| crystal | space group | case | method | volume [Å³ per atom] | measured |
|---|---|---|---|---|---|
| Li2PbGeS3Se | Cm | +1% biaxial strain in the (010) plane | DFT-r2SCAN | 22.1 | - |
| LaNbO4 | I41/a | +3% uniaxial strain along [001] | PET-OMat-S (machine-learned potential) | 14.7 | unstrained LaNbO4 (C2/c): volume 13.85 Å³/atom (diffraction) |
| FeP<sub>2</sub> | I4/mcm | - | DFT-HSE06 | 11.3 | - |
| ordered In<sub>0.5</sub>Al<sub>0.5</sub>Sb | P3m1 | - | N12 | 31.6 | - |
| LaIn<sub>2</sub>Al<sub>2</sub> | I4/mmm | - | HSE12s | 24.4 | - |
| ZrNbSn | I4/mmm | - | DFT-r2SCAN | 21.2 | - |
| AgRhF<sub>4</sub> | Cmmm | - | HSE06+D3(BJ) | 14.8 | - |
| RuS<sub>2</sub> | Pnnm | - | DFT-r2SCAN | 15.4 | RuS2 (Pa-3): volume 14.72 Å³/atom (diffraction) |
| Al<sub>2</sub>Ga<sub>3</sub>N<sub>3</sub>O<sub>3</sub> | Pmm2 | - | r²SCAN50 | 11.6 | - |
| Ge<sub>3</sub>N<sub>4</sub> | I-43d | - | DFT-r2SCAN | 11.3 | - |
| Ta<sub>2</sub>Mo<sub>4</sub>C<sub>3</sub>N<sub>3</sub> | P3m1 | - | MACE-MPA-0 (machine-learned potential) | 10.4 | - |
| Ca<sub>3</sub>Cu<sub>2</sub>O<sub>5</sub> | Immm | - | DFT-PBEsol | 11.9 | - |
| CaAu4ZnIn | I-4m2 | - | DFT (LDA) | 18.3 | - |
| MgZrIrIn | F-43m | +1.5% (001) biaxial strain | optB88-vdW | 18.4 | - |
| NbMo<sub>5</sub>PtAg | Pmm2 | - | DFT-PBEsol | 15.6 | - |
| Ca3SnSe4 | P4/mmm | -2.4% biaxial strain in the (001) plane | AM05 | 25.2 | - |